Calculations on Ge2P3N (P21) with r²SCAN yield a volume of 16 Å³ per atom. With MACE-MPA-0 (machine-learned potential), we obtain for cadmium metastannate (CdSnO3) (R3c) a volume of 13 Å³ per atom. Calculations on In2Ga2AlAs4P (Cm) with r²SCAN yield a volume of 24 Å³ per atom. Calculations on InGa3Te3S (P3m1) (at 0.5 GPa) with HSE06+D3 yield a volume of 29 Å³ per atom. With r²SCAN, we obtain for AgIn2SbS2 (I-4m2) a volume of 28 Å³ per atom. Experiment gives unstrained CsK2ScP2O8 (P-3m1) a volume of 14.72 Å³/atom (293 K, diffraction). With r²SCAN, we obtain for CsK2ScP2O8 (P-3m1) (uniaxially strained by +2.4% along [11-20]) a volume of 15 Å³ per atom. With r²SCAN, we obtain for PtAl3 (Cmcm) a volume of 15 Å³ per atom. Calculations on HfTiAu2 (P4mm) ((001) biaxial strain, ε = -2.25%) with optPBE-vdW yield a volume of 18 Å³ per atom. Calculations on Tl2ThSnS4 (P2/m) with r2SCAN+SOC yield a volume of 28 Å³ per atom. Experimentally, unstrained Ni3Sn (P63/mmc) has a volume of 12.89 Å³/atom (diffraction). With PET-OMAD-S (machine-learned potential), we obtain for Ni3Sn (P63/mmc) ((0001) biaxial strain, ε = -0.8%) a volume of 12 Å³ per atom. Experiment gives LiNi2P2 (I4/mmm) a volume of 13.04 Å³/atom (diffraction). Calculations on LiNi2P2 (Fmmm) with SOGGA11 yield a volume of 13 Å³ per atom. Calculations on NaAlPo2 (I4/mcm) with r²SCAN yield a volume of 32 Å³ per atom.